First-principles data

1. In5PAs3Sb (space group Imm2): GFN1-xTB (tight binding) lowest zone-centre optic mode frequency (negative when imaginary) -26.75 cm^-1
2. Ti4PdInC2 (space group P-6m2): PET-OMAD-S (machine-learned potential) (remark: without LO-TO splitting) highest-frequency Γ mode without LO–TO splitting 660 cm^-1
3. Ba2AuCu (space group P4/mmm): rev-vdW-DF2 (remark: doubtful) mean Fermi velocity ⟨v_F⟩ 4.019 10⁵ m/s
4. TaCu2 (space group Fmmm): DFT (PBEsol) (remark: doubtful: it relaxed to a cell whose proportions differ from the given one's by over 8%) near-Fermi-level density of states (DOS, window half-width ≈ 0.4 eV) 0.723 states/eV per atom, Voigt–Reuss–Hill shear modulus 51.81 GPa, modulus of elasticity (Hill average) 142.1 GPa, highest phonon frequency at q = 0 for the cell used in the calculation 230.8 cm^-1, Poisson's ratio (Voigt–Reuss–Hill average) 0.371, longitudinal wave velocity of the polycrystalline aggregate 4.474 km s⁻¹
5. Ag8B3C (space group Pm-3m): HISS (remark: doubtful: it includes the strain energy of another functional's geometry) Ag2B–Ag2C mixing energy (Fm-3m endmembers as reference) -6.841 meV/atom
6. RuCo3Al4 (space group P4/mmm): DFT (r2SCAN) (remark: without LO-TO splitting) highest-frequency Γ mode without LO–TO splitting 430 cm^-1
7. Al2MoVN4 (space group P3m1): DFT (PBEsol) near-Fermi-level density of states (DOS, window half-width ≈ 0.2 eV) 0.292 states/eV per atom
8. GaP2 (space group Pa-3), in the unit cell of SiP2: DFT (r2SCAN) (remark: doubtful) near-Fermi-level density of states (DOS, window half-width ≈ 0.4 eV) 0.388 states/eV per atom
9. AgIn2Ga3S4Se4 (space group P2): DFT (PBEsol) shear sound speed (polycrystalline) 1.889 km s⁻¹, θ_D from elastic constants 217.5 K
10. PdTa2S4Se2 (space group C2/m): HSE06+D3(BJ) volume per atom 19 Å^3/atom
11. Ag2SnF6 (space group P-31m): DFT (PBEsol) (remark: doubtful) orientationally averaged effective hole mass (harmonic average) 2.595 m_0
12. Rh2CuAl5 (space group Pm): DFT (PBEsol) bulk resistivity at room temperature 15 uOhm cm
13. Cr2WNi9 (space group P-3m1): DFT (r2SCAN) near-Fermi-level density of states (DOS, window half-width ≈ 0.4 eV) 0.886 states/eV per atom, DOS spin polarization near E_F 53.87 %, highest phonon frequency at q = 0 for the cell used in the calculation 289.5 cm^-1, maximum site-projected spin moment 2.941 μB, CrNi3–WNi3 mixing energy (Pm-3m endmembers as reference) -62.84 meV/atom
14. YRh2Sn (space group I4/mmm): HISS elastic stiffness coefficient c13 120.0 GPa, elastic stiffness coefficient c33 235.2 GPa, elastic stiffness coefficient c44 77.55 GPa, Poisson's ratio (Voigt–Reuss–Hill average) 0.296, longitudinal wave velocity of the polycrystalline aggregate 5.154 km s⁻¹, shear sound speed (polycrystalline) 2.776 km s⁻¹
15. LiNbO3-type MgTiO3 (space group R3c), +2% [11-20] uniaxial strain: DFT (PBEsol) static k value 24; vs lab value: unstrained MgTiO3 (R-3): static permittivity = 17 (ceramic, at 5 GHz)
16. LiCaRuGa3 (space group R3m), +1.5% (0001) biaxial strain, out-of-plane dimension fixed: OFR2 near-Fermi-level density of states (DOS, window half-width ≈ 0.2 eV) 0.633 states/eV per atom
17. TiVAs (space group P4/nmm): DFT-LDA near-Fermi-level density of states (DOS, window half-width ≈ 0.2 eV) 0.647 states/eV per atom
18. InGaSSe (space group P3m1), biaxially strained by -1.5% in the (0001) plane: r2SCAN+D3(BJ) lattice parameter along the a axis 3.742 Å, c 8.211 Å, crystal density 4.929 g/cm^3, nearest-neighbor distance averaged over all atoms 2.483 Å, smallest first-neighbour distance of selenium 2.585 Å, maximum distance from Se to its first-shell neighbors 2.585 Å
19. Ti3Co2Cu (space group P4/mmm): PBEsol+SOC total magnetic moment per atom 0.1 μB/atom
20. ordered Mg0.75Cd0.25O (space group Pmmm), +0.75% [100] uniaxial strain: DFT (r2SCAN) maximum distance from Mg to its first-shell neighbors 2.233 Å, strain averaged over the two transverse directions -0.163 %
21. Hf2PtS4Se2 (space group P3m1): HSE06+D3(BJ) lowest zone-centre optic mode frequency (negative when imaginary) 26.62 cm^-1
22. Ti2AlN (space group P63/mmc), +0.5% biaxial strain in the (0001) plane: DFT (r2SCAN) lattice parameter along the a axis 2.993 Å, c 13.57 Å, crystal density 4.315 g/cm^3, nearest-neighbor distance averaged over all atoms 2.266 Å, smallest first-neighbour distance of aluminum 2.823 Å, maximum distance from Al to its first-shell neighbors 2.993 Å; vs lab value: unstrained Ti2AlN (P63/mmc): a = 2.999, c = 13.65 Å, density = 4.31 g/cm³ (ceramic)
23. MnOsAl (space group P4/nmm): DFT (PBEsol) crystal density 12.10 g/cm^3, nearest-neighbor distance averaged over all atoms 2.496 Å, lattice parameter along the a axis 2.812 Å, c 9.447 Å, average Os-site bond length (14 nearest neighbors) 2.785 Å
24. CoPdAs (space group F-43m): SOGGA E_f -0.2 eV per atom